Computed values

1. InScO3 (C2/m), (001) surface, 19.7 Å film: DFT (PBE) (remark: doubtful: it includes the strain energy of another functional's geometry) surface energy per unit area 0.69 J/m²
2. zinc cadmium scandium oxide (ZnCdSc4O8) (No. 160): MACE-MPA-0 (machine-learned potential) polycrystalline shear modulus in the Voigt-Reuss-Hill approximation 49.79 GPa, modulus of elasticity (Hill average) 130.5 GPa, stiffness matrix element C11 242.8 GPa, stiffness matrix element C12 100.7 GPa, stiffness matrix element C13 59.05 GPa, stiffness matrix element C33 151.2 GPa
3. Si-XII (11-20) surface, H-terminated 11.8 Å slab: LAK ionization potential 4.79 eV
4. titanium sulfide (TiS2) (No. 164), two-dimensional crystal, number of layers: 3: PBE+D3(BJ) average nearest-neighbour interatomic distance 2.412 angstrom, thickness between the outermost atoms 14.03 angstrom, average interlayer spacing 5.576 angstrom
5. lanthanum yttrium oxide (LaYO3) (No. 156), neutral Vac_Y, 30-site supercell: DFT (PBE) net μ_spin per cell 3 μ_B, maximum local spin moment 0.383 μ_B
6. calcite-type SrCO3, Mg_Sr, substituted fraction x = 1/8: DFT-LDA (remark: doubtful: it includes the strain energy of another functional's geometry) ΔE_sub 1.30 eV
7. KNi2Se2 (I4/mmm): DFT-LDA density of states within about 0.4 eV of the Fermi energy 1.127 states/eV per atom
8. lead bromide (PbBr2) (No. 64), two-dimensional crystal, number of layers: 3: rev-vdW-DF2 ionization potential 7.03 eV
9. GeSi3C4 (No. 156), B_C (site 1 of 4), substituted fraction x = 1/16: DFT (PBEsol) lattice parameter a 3.131 angstrom, c-axis lattice parameter 10.31 angstrom, mean distance between the dopant and its 4 nearest neighbours 1.958 angstrom, ΔV_atom/V_atom 1.363 %
10. Al3PAs2 (1 0 0) surface (No. 119), t_film = 4.0 Å: DFT (r2SCAN) ionization potential 5.98 eV
11. WCrGe2Si2 (0 1 0) surface (No. 38), t_film = 9.1 Å: DFT (PBE) (remark: doubtful) surface energy per unit area 1.80 J/m²
12. Mg2BiSb3O12 (No. 35): DFT-LDA electron effective mass 0.26 mₑ
13. SnGeN2 (0 1 0) surface (No. 46), t_film = 7.7 Å: DFT (r2SCAN) average nearest-neighbour interatomic distance 1.904 angstrom, height difference between the highest and lowest nuclei in the film 5.910 angstrom, smallest interatomic separation 1.731 angstrom
14. beta-GaS (P63/mmc): PBE+D3(BJ) cell volume per atom 21.6 A^3/atom [experiment: volume 21.57 Å³/atom (diffraction)]
15. lithium aluminum hydride (LiAlH4) (No. 215), (1 1 0) slab, t_film = 11.3 Å: DFT (r2SCAN) (remark: doubtful: it includes the strain energy of another functional's geometry) surface energy per unit area 0.25 J/m²
16. hcp Al (0001) surface, t_film = 11.7 Å: AM05 vacuum work function 4.10 eV [experiment: Al (Fm-3m): work function 4.25 eV (approximate value)]
17. NbSi2 (P3112), Ta substituting for Nb, 1 in 9: DFT (PBEsol) ΔE_sub 0.25 eV
18. Zn2SeS (P-4m2): DFT (PBEsol) max. Γ phonon freq. (computed cell) 303.3 cm⁻¹, mixing energy relative to ZnS and ZnSe in the F-43m structure 9.698 meV atom⁻¹
19. diamond-cubic Ge (0 0 1) surface, H-terminated 7.1 Å slab: optB88-vdW ionization potential 5.11 eV
20. RbGaF4 (I-4m2), (100) surface, 14.8 Å film: HSE06@PBE calculated min. direct gap 7.288 eV
21. SnSb2S2Te2 (R-3m), neutral Te vacancy, 28-atom cell: DFT (r2SCAN) average outward breathing displacement of the defect's nearest neighbours -0.101 angstrom, maximum host-atom displacement Δr_max 0.708 angstrom
22. rubidium thallium chloride (RbTlCl3) (No. 225): HSE06@PBE calculated bandgap 1.52 eV
23. wurtzite InSb (10-10) surface, t_film = 8.1 Å: DFT (PBE) average nearest-neighbour interatomic distance 2.835 angstrom, height difference between the highest and lowest nuclei in the film 6.091 angstrom, smallest interatomic separation 2.798 angstrom
24. CdZnS2 (P3m1): DFT (PBEsol) formation energy from the elements -0.69 eV/atom